Lattice constant c: calculated and measured

RbEuO2 (R-3m): calculated: PBEsol 19.31 Å | lab: 19.53 Å (diffraction)
CaNiBN (P4/nmm): calculated: PBEsol 7.557 Å | lab: 7.639 Å (tetragonal)
Li2WO4-I: calculated: PBEsol 9.57 Å; HSEsol 9.505 Å; HSE06 9.598 Å; LDA 9.379 Å; PBE+D3 9.575 Å; r2SCAN 9.555 Å; vdW-DF3-opt2 9.587 Å; r2SCAN0 9.502 Å | lab: 9.602 Å (phenakite type, single crystal, X-ray diffraction)
mixed-valence perovskite CsAuI3: calculated: PBE 12.51 Å; r2SCAN 12.26 Å | lab: 12.085 Å (tetragonal distorted perovskite, single crystal, 298 K, single-crystal X-ray diffraction); 12.092 Å (297 K, diffraction)
NdAlSi (I41md): calculated: PBE 14.58 Å | lab: 14.492 Å (single crystal, 100 K, single-crystal neutron diffraction)
ThCr2Si2-type CeIr2Si2: calculated: PBEsol 10.03 Å | lab: 10.17 Å (diffraction)
UPtGa5 (P4/mmm): calculated: PBEsol 6.722 Å | lab: 6.813 Å (HoGa5Co type)
Mn2P (P-62m): calculated: PBEsol 3.215 Å; PBE 3.258 Å | lab: 3.46 Å (Guinier X-ray powder diffraction)